IrAl2O6 in P-31m, No. 162 by r2SCAN => magnetic moment 0.00 μB per atom
ReSc2 in Pm, No. 6 by r2SCAN (remark: the magnetic order is undecided) => largest atomic moment 0.48 μB, magnetisation 0.16 T, size of the spin polarisation at Fermi level 3 %, lead of parallel spins over the best other order 0.0 meV per magnetic atom
ScSrO in Cmcm, No. 63 by r2SCAN => volume 26.4 Å³ per atom
Pt3GeSe5 in Cm, No. 8 by r2SCAN+rVV10 => density 9.46 g/cm³, energy above competing phases 81 meV/atom, cohesive energy 4.41 eV/atom, states at Fermi level 0.13 per eV per atom
CrCu2O5 in C2/m, No. 12 by r2SCAN+U => calculated least direct gap 0.78 eV
Cd3TeSe2 in Fdd2 by r2SCAN+rVV10 => formation energy -0.65 eV per atom
Mn5Cu3 in P4/mmm by r2SCAN => bulk modulus 97 GPa
BeAl3B6O13(OH)3 in R3m by HSE06 => calculated least direct gap 8.37 eV
TcAs4 (13-2) surface in Cc, No. 9 by r2SCAN (remark: may be polar) => surface energy 0.88 J/m²
SnCo2NiO6 in C2/m, No. 12 by r2SCAN+U+rVV10 (remark: the magnetic order is undecided) => largest atomic moment 1.66 μB, magnetisation 0.22 T, lead of parallel spins over the best other order 0.0 meV per magnetic atom
Cr2SmSi2 in P4/nmm, No. 129 by r2SCAN => shear modulus 46 GPa, Young's modulus 118 GPa
SbTeI in P3m1, orbitals: I Sb Te by r2SCAN+rVV10 => calculated excess of a free layer's least direct gap over its band gap 0.28 eV, depth of a free layer's highest filled level below the vacuum's 5.53 eV, step in the vacuum level across a free layer 0.50 eV, calculated excess of a free layer's band gap over the crystal's 0.42 eV, net moment of a free layer 0 μB per nm²
AlAsO4 in P3_121, No. 152 by r2SCAN => volume 13.8 Å³ per atom; vs measured: volume = 13.63 Å³/atom (293 K, diffraction)
fluorite ThO2 by r2SCAN => formation energy -4.19 eV per atom; vs measured: formation enthalpy = -1226.4 kJ/mol (fluorite, 298 K, combustion calorimetry)
antifluorite Li2Se, element: Li by r2SCAN => volume that the loosest Li atom takes up 0.7 Å³, change of the cell's net moment with one Li atom removed 0.00 μB
MoLiAsS in P6_3mc, No. 186 by r2SCAN+rVV10 => shear modulus 57 GPa, Young's modulus 140 GPa
trirutile Ta2NiO6 by r2SCAN => volume 11.3 Å³ per atom; vs measured: volume = 11.33 Å³/atom (diffraction)
W3MgO8 in C2/m, No. 12 by r2SCAN+U => largest atomic moment 0.91 μB, magnetisation 0.34 T, lead of parallel spins over the best other order 7 meV per magnetic atom
Cu2V2La in P-3m1, No. 164 by r2SCAN (remark: the magnetic order is undecided) => largest atomic moment 1.47 μB, magnetisation 0.00 T, size of the spin polarisation at Fermi level 0.00 %
PdNbS3 in Pm, No. 6 by r2SCAN+rVV10 => density 5.23 g/cm³, energy above competing phases 27 meV/atom, cohesive energy 5.00 eV/atom, states at Fermi level 0.15 per eV per atom
Ni2FeF7 in P21 by r2SCAN+U => magnetic moment 0.00 μB per atom
MoTiF8 in P-3, No. 147 by r2SCAN+U+rVV10 => calculated band gap 2.18 eV
Zn3Li2P2H2 in P1, No. 1 by r2SCAN => formation energy -0.40 eV per atom
2H-BaCoO3 in P63/mmc by r2SCAN+U => density 6.13 g/cm³, energy above competing phases -28 meV/atom; vs measured: density = 6.1 g/cm³ (BaNiO3 type)